Calculated properties

Compound & Symmetry & System & Theory & Remark & Computed E_g [eV] & observed \\
\hline
C2H4O2SSe & Pc & at 6 GPa & RS-DDH & - & 4.84 & - \\
Mg2Cd8S6TeSe3 & Pm & - & HSE06 & - & 1.71 & - \\
chromium monosilicide & P213 & - & PBEsol & - & 0.00 & band gap 0 eV (metallic, no gap) \\
KAu2P & I-42d & +1.5% biaxial strain in the (001) plane, other dimensions held & HSE06 & doubtful & 1.64 & - \\
TiMnCoGa & F-43m & -2.4% biaxial strain in the (001) plane, other dimensions held & mTASK & - & 0.00 & - \\
CaSnO3 & R-3 & -4.5% biaxial strain in the (0001) plane & HSE06 & - & 5.31 & unstrained CaSnO3 (R-3): band gap 4.4 eV (powder, optical absorption) \\
CaCoSb2 & P4/nmm & at 8 GPa & HSE06 & - & 0.00 & - \\
YTaGe & P4/nmm & - & GAM & - & 0.00 & - \\
CuAu-ordered GaP0.5As0.5 & P-4m2 & -1% biaxial strain in the (001) plane & HSE06@PBE & - & 1.75 & unstrained GaP0.5As0.5 (alloy, F-43m): band gap 2.05 eV \\
AgSnGaF6 & P3 & - & DD-RSH-CAM & - & 6.67 & - \\
NiBr3 & R-3c & - & PBEsol+DMFT & - & 0.00 & - \\
VAu & P4/mmm & +1.5% uniaxial strain along [001] & PBEsol & - & 0.00 & - \\
ordered In0.75Ga0.25Te0.25S0.75 & Pm & -0.5% biaxial strain in the (001) plane & HSE06 & - & 1.74 & - \\
Sc2VAsO8 & I-4 & +2% uniaxial strain along [001] & DSH & - & 5.39 & - \\
TaCoNiPt & F-43m & - & HSE12s & - & 0.00 & - \\
silica & P212121 & +0.5% biaxial strain in the (001) plane & HSE06 & - & 7.38 & unstrained SiO2 (phase not stated): band gap 8.6 eV \\
MgGeF6 & P-31c & - & PBEsol & - & 5.69 & - \\
Ni2Ru & P2/m & on the lattice of Ni2Cu & PBEsol & - & 0.00 & - \\
LaLuAsBi & R3m & +1.5% biaxial strain in the (0001) plane & PBEsol & - & 0.00 & - \\
CoPtAl2 & P1 & - & HISS & - & 0.00 & - \\
Ti5WMn4 & P4/mmm & - & HSE06 & - & 0.00 & - \\
ordered In2BiSe0.5S0.5 & I-4m2 & - & HSE06 & - & 0.00 & - \\
Ti5Al2C3 & R-3m & -1% biaxial strain in the (11-20) plane & HSE12 & - & 0.00 & - \\
Zn3CrO6 & R3 & - & DD-r2SCANH & - & 1.19 & - \\